DFT results

GGA-PBEsol predicts that P1 Pt3 Y1 (space group P4mm) has a mean density of states in a window of roughly ±0.4 eV centred on E$_F$ of 0.471 states/eV per atom.
r²SCAN gives Ru3 Si1 Zn2 (space group P2/m) a mean density of states in a window of roughly ±0.4 eV centred on E$_F$ of 0.899 states/eV per atom.
HISS predicts that Au3SnSb2 (space group Fmmm) has a mean density of states in a window of roughly ±0.4 eV centred on E$_F$ of 0.363 states/eV per atom.
HISS predicts that In1 O2 Sc1 (space group C2/m) has a mean density of states in a window of roughly ±0.4 eV centred on E$_F$ of 0.231 states/eV per atom.
GGA-PBEsol predicts that Ge2 Ru2 Sr1 (space group I4/mmm) (remark: doubtful: it relaxed to a cell whose proportions differ from the given one's by over 8%) has a mean density of states in a window of roughly ±0.4 eV centred on E$_F$ of 0.528 states/eV per atom.
WC predicts that Al3 Co1 Ge2 Sc3 (space group P$\bar{6}$2m) has a mean density of states in a window of roughly ±0.4 eV centred on E$_F$ of 0.366 states/eV per atom.
BEEF-vdW gives Ge2 Pt1 Y1 Zn1 (space group F222) a mean density of states in a window of roughly ±0.4 eV centred on E$_F$ of 0.230 states/eV per atom.
GGA-PBEsol predicts that Cd1 Cu4 O6 Sr1 (space group Pmm2) has a mean density of states in a window of roughly ±0.4 eV centred on E$_F$ of 0.295 states/eV per atom.
TM predicts that Al1 Pt1 (space group Pmma) (same cell size and shape as CoPt) has a mean density of states in a window of roughly ±0.4 eV centred on E$_F$ of 0.272 states/eV per atom.
GGA-PBEsol predicts that Pd2 Si1 (space group I4/mmm) has a mean density of states in a window of roughly ±0.4 eV centred on E$_F$ of 0.452 states/eV per atom and a maximum zone-centre phonon frequency ω$_{max}$ of the modelled cell of 360.0 cm-1.
rVV10 gives Hf4 S1 Se5 Te2 (space group Pm) a mean density of states in a window of roughly ±0.4 eV centred on E$_F$ of 0.382 states/eV per atom.
GGA-PBEsol gives Hf1 Pd3 (space group Pm$\bar{3}$m) (remark: doubtful: the average over energy may be far from the value at the Fermi level itself, and can even change the other way) a mean density of states in a window of roughly ±0.4 eV centred on E$_F$ of 0.470 states/eV per atom.
GGA-PBEsol gives Mo3 Nb2 Si1 (space group Cmmm) a mean density of states in a window of roughly ±0.4 eV centred on E$_F$ of 0.754 states/eV per atom, a modulus of rigidity (Hill average) of 78.35 GPa, an E$_{VRH}$ of 211.1 GPa, a maximum zone-centre phonon frequency ω$_{max}$ of the modelled cell of 306.7 cm-1, an E$_{mix}$ (ref. Nb$_5$Si and Mo$_5$Si, both Cmmm) of -41.62 meV per atom and a ν (Hill average) of 0.347.
GGA-PBEsol predicts that Al2 Bi4 Ga3 Sb1 (space group P1) has a mean density of states in a window of roughly ±0.4 eV centred on E$_F$ of 0.066 states/eV per atom, a maximum zone-centre phonon frequency ω$_{max}$ of the modelled cell of 287.1 cm-1 and an E$_{mix}$ (ref. Ga$_3$Al$_2$Sb$_5$ and Ga$_3$Al$_2$Bi$_5$, both C2) of 3.752 meV per atom.
MS-PBEl gives O4 Si3 (space group Pbam) a mean density of states in a window of roughly ±0.4 eV centred on E$_F$ of 0.078 states/eV per atom.
BEEF-vdW gives Cr1 Rh9 Ta2 (space group P$\bar{3}$m1) a mean density of states in a window of roughly ±0.4 eV centred on E$_F$ of 0.924 states/eV per atom, a spin polarisation near the Fermi level of 22.87 % and a maximum site-projected spin moment of 2.315 Bohr magnetons.
r2SCAN+D3(BJ)+SOC gives Ca2 Ga1 Ge2 Rh6 Sn1 (space group P$\bar{6}$m2) a mean density of states in a window of roughly ±0.4 eV centred on E$_F$ of 0.454 states/eV per atom.
HSE predicts that Ta3V3Se4 (space group Amm2) has a mean density of states in a window of roughly ±0.4 eV centred on E$_F$ of 0.612 states/eV per atom.
r²SCAN predicts that Au2 La1 Sn1 Zn1 (space group F222) has a mean density of states in a window of roughly ±0.4 eV centred on E$_F$ of 0.481 states/eV per atom and a maximum zone-centre phonon frequency ω$_{max}$ of the modelled cell of 178.3 cm-1.
N12 gives Al1 Co2 Ni1 (space group P4/mmm) a mean density of states in a window of roughly ±0.4 eV centred on E$_F$ of 1.202 states/eV per atom, a spin polarisation near the Fermi level of -56.43 % and a maximum site-projected spin moment of 1.230 Bohr magnetons.
revTPSS gives Mo a mean density of states in a window of roughly ±0.4 eV centred on E$_F$ of 0.652 states/eV per atom, a Drude plasma energy ħω_p averaged over directions of 8.631 eV and a direction-averaged ρλ of 6.086 10⁻¹⁶ Ω m². Experimentally, it has a plasma energy of 7.2 eV (295 K, Drude fit). Experimentally, Mo (Im-3m) has a product of resistivity and mean free path of 6.2 10⁻¹⁶ Ω m² (film, 295 K, by Fuchs' model, Fuchs-Sondheimer fit of resistivity against thickness).
optB88-vdW gives Hf2 Se1 Te5 Zr1 (space group Cm) a mean density of states in a window of roughly ±0.4 eV centred on E$_F$ of 0.251 states/eV per atom.
rVV10 predicts that ordered HfS$_{1.25}$Te$_{0.75}$ (space group Pm) has a mean density of states in a window of roughly ±0.4 eV centred on E$_F$ of 0.165 states/eV per atom, a modulus of rigidity (Hill average) of 19.71 GPa, an E$_{VRH}$ of 49.12 GPa and a ν (Hill average) of 0.246.
GGA-PBEsol predicts that BaNi2Ge2O7 (space group I4/mmm) (remark: not the ground state) has a mean density of states in a window of roughly ±0.4 eV centred on E$_F$ of 0.268 states/eV per atom, a spin polarisation near the Fermi level of 24.09 %, a modulus of rigidity (Hill average) of 90.03 GPa, an E$_{VRH}$ of 230.4 GPa, an elastic constant C$_{11}$ of 283.4 GPa and an elastic constant C$_{12}$ of 109.4 GPa.